First-principles data

ScPdNiIn (space group F-43m, cubic); DFT (r2SCAN); volume per atom: 16.3 Å3/atom
Rb5H4Cl (space group Immm, orthorhombic); DFT (PBEsol); lowest optical phonon frequency at Γ (imaginary shown as negative): 29.34 1/cm; average high-frequency dielectric constant: 2.786; directionally averaged long-wavelength refractive index: 1.669
MgHg2Be3S6 (space group Cm); SevenNet-0 (machine-learned potential); VRH shear modulus G: 27.42 GPa; Young's modulus (Voigt–Reuss–Hill average): 71.86 GPa; frequency of the highest optical mode at Γ in the computed cell: 564.5 1/cm; ν_VRH: 0.310; longitudinal sound velocity vl (polycrystalline): 4.663 km s⁻¹; transverse sound velocity vt of the polycrystalline aggregate: 2.445 km s⁻¹
GaBP2 (space group R3m, rhombohedral); DFT (PBEsol); volume per atom: 15.6 Å3/atom
La2N (space group P4/mmm, tetragonal); DFT (PBEsol); direction-averaged ρλ: 11.23 10⁻¹⁶ Ω m²; bulk resistivity × MFP, basal plane: 10.69 10⁻¹⁶ Ω m²; c-axis resistivity–mean free path product: 12.49 10⁻¹⁶ Ω m²; ν_VRH: 0.264; longitudinal sound velocity vl (polycrystalline): 4.463 km s⁻¹; transverse sound velocity vt of the polycrystalline aggregate: 2.527 km s⁻¹
Ti3N (space group R-3c, rhombohedral); SevenNet-0 (machine-learned potential); lowest optical phonon frequency at Γ (imaginary shown as negative): 120.4 1/cm
Ag2Al2STeSe2 (space group C2), -0.5% biaxial strain in the (001) plane; DFT (r2SCAN) (remark: without LO-TO splitting); maximum zone-center phonon frequency (no LO-TO splitting): 416 1/cm
SrIrRhSe6 (space group P312, trigonal); MACE-MPA-0 (machine-learned potential) (remark: without LO-TO splitting); maximum zone-center phonon frequency (no LO-TO splitting): 201 1/cm
Cs5AuO2Te (space group P4/mmm, tetragonal); DFT-LDA (remark: doubtful); reciprocal of the direction-averaged inverse hole effective mass: 1.590 m_e
ordered HgS0.75Se0.25 (space group Pmm2, orthorhombic); hybrid DFT (HSE06); volume per atom: 26.8 Å3/atom
Fe8B3C (space group P422, tetragonal); MACE-MPA-0 (machine-learned potential); formation energy per atom: -0.14 eV/atom
In5N3P2 (space group R-3m); DFT (PBEsol); volume per atom: 15.5 Å3/atom
BaSWO6 (space group P3); rMS-RPBEl; calculated energy band gap: 3.30 eV
W4Si3Ge5 (space group Imm2); PET-OMAD-S (machine-learned potential); VRH shear modulus G: 149.1 GPa; Young's modulus (Voigt–Reuss–Hill average): 357.0 GPa; frequency of the highest optical mode at Γ in the computed cell: 353.9 1/cm; enthalpy of mixing ΔH_mix from the I4/mmm end members WSi2 and WGe2: 18.89 meV/atom; ν_VRH: 0.197; longitudinal sound velocity vl (polycrystalline): 5.883 km s⁻¹
K3BiSe4 (space group C2/m, monoclinic), on the lattice of Ag3BiSe4; DFT (PBEsol); electronic DOS in a window of about ±0.2 eV centered on the Fermi energy: 0.731 states/eV per atom
TiGe3Te8 (space group P2, monoclinic); DFT (PBEsol); transverse sound velocity vt of the polycrystalline aggregate: 1.342 km s⁻¹; θD from elastic constants: 148.0 K
Cd3HgZn2Te6 (space group Cm); hybrid DFT (HSE06); average distance from Te to its 4 nearest neighbors: 2.783 Å
Te4O4Se3S (space group Cm); DFT-LDA; me*: 0.24 m_e
α-AlF3 (space group R-3c, rhombohedral); DFT (r2SCAN); volume per atom: 10.8 Å3/atom; vs measured: volume 10.92 Å³/atom (diffraction)
ScCu4Al (space group F-43m, cubic); AM05; electronic DOS in a window of about ±0.2 eV centered on the Fermi energy: 0.177 states/eV per atom
MgHfSiO5 (space group Cc, monoclinic), at 12 GPa; r2SCAN+D3(BJ)-ATM; calculated energy band gap: 5.24 eV
Mg2ZnCdSn2O8 (space group Imm2, orthorhombic); PBE0; lowest optical phonon frequency at Γ (imaginary shown as negative): 120.6 1/cm
CaSn2Te3 (space group P-3m1, trigonal); DFT-LDA; calculated minimum vertical band gap: 0.434 eV
Al2CO (space group P-4m2); PET-OMat-S (machine-learned potential) (remark: without LO-TO splitting); maximum zone-center phonon frequency (no LO-TO splitting): 786 1/cm
Ga2S2Te (space group Cc, monoclinic), +3% uniaxial strain along [100]; hybrid DFT (HSE06) (remark: without LO-TO splitting); maximum zone-center phonon frequency (no LO-TO splitting): 390 1/cm
FeCo2Ga (space group Fm-3m, cubic); DFT (r2SCAN); formation energy per atom: -0.27 eV/atom; vs measured: formation enthalpy -103.2 kJ/mol, or -0.2674 eV/atom (powder, 298 K, high-temperature direct synthesis calorimetry)
La6Sb2Bi3As (space group C2, monoclinic); DFT (r2SCAN); formation energy per atom: -1.46 eV/atom
HfTiMnNi (space group P4mm, tetragonal); hybrid DFT (HSE06) (remark: without LO-TO splitting); maximum zone-center phonon frequency (no LO-TO splitting): 325 1/cm
Ga5N2As3 (space group Imm2, orthorhombic); DFT (r2SCAN); lowest optical phonon frequency at Γ (imaginary shown as negative): 68.49 1/cm
BaCuSb (space group P-6m2, hexagonal); PET-OMAD-S (machine-learned potential) (remark: without LO-TO splitting); maximum zone-center phonon frequency (no LO-TO splitting): 174 1/cm
CdSnPSb (space group I212121); DFT (PBEsol); calculated energy band gap: 0.00 eV
ScSbO4 (space group Cmmm, orthorhombic), -2% biaxial strain in the (010) plane; r2SCAN0; calculated energy band gap: 5.00 eV